Computed values

| compound | symmetry | system | measured | method | remark | electron affinity χ [eV] |
|---|---|---|---|---|---|---|
| 2H-MoTe2 | P63/mmc | sheet, 2 layers | MoTe2 (P63/mmc): electron affinity 4.14 eV (film, 5.6 nm, UPS valence edge combined with the Tauc gap) | DFT-PBEsol | - | 3.94 |
| BN (boron nitride) | - | neutral v_B in a sheet, in-plane strain ε_xx = ε_yy = +1.6%, 32 atoms per cell | - | optB88-vdW | - | 6.05 |
| Ga3PSb2 | I-4m2 | (100) surface, 4.2 Å film | - | r²SCAN+D3(BJ) | - | 4.11 |
| NbTaLi2O6(11-20) | R-3 | thickness t = 5.2 Å | - | DFT-PBE | doubtful: the cells may differ in a second way, such as a distortion that only some of them made, so their differences needn't come from the stated change | 3.02 |
| beta-LiAsSe2(010) | - | thickness t = 13.5 Å | - | r²SCAN+D3(BJ) | - | 4.60 |
| TlCsClI(110) | P4mm | thickness t = 10.2 Å | - | DFT-PBEsol | - | 2.15 |
| tetragonal magnesium dihydride(001) | - | thickness t = 18.0 Å | - | PBEsol+D3(BJ) | - | 2.10 |
| Mg2Cd2HgTeSe4 | C2 | (100) surface, 9.7 Å film | - | HSE06@PBE | - | 4.47 |
| SnPbSSe(11-20) | R3m | thickness t = 12.6 Å | - | rVV10 | - | 3.64 |
| CO2 | P3121 | (0001) surface, 7.7 Å film | - | DFT-r2SCAN | - | 3.67 |
| ordered In0.5Ga0.5S | R3m | atomically thin sheet, number of layers: 2 | - | DFT (LDA) | doubtful | 5.01 |
| Al3Ga2P2As3(010) | Cm | thickness t = 7.9 Å | - | DFT-PBEsol | - | 4.29 |